DFT results

We ran HSE06+D3 on antimony trifluoride (SbF$_{3}$) (Ama2) (at p = 1.5 GPa) and found that its theoretical E$_{gap}$ is 5.65 eV. In experiments on SbF3 (Ama2) at ambient pressure, the optical gap is 4.3 eV (UV-vis-NIR absorption edge).
When ScZr$_{4}$ (I4/m) is calculated with DFT (PBEsol), the resistivity ρ at 300 K is 60.9 μΩ·cm.
When Zr4ZnInN2 (P-6m2) is calculated with r2SCAN meta-GGA, the DOS near E$_{F}$ (about ±0.2 eV) is 0.343 states/eV per atom.
When B$_{4}$YZr (P6/mmm) (1/1 SL) is calculated with MACE-MPA-0 (machine-learned potential), the bulk modulus K is 224 GPa.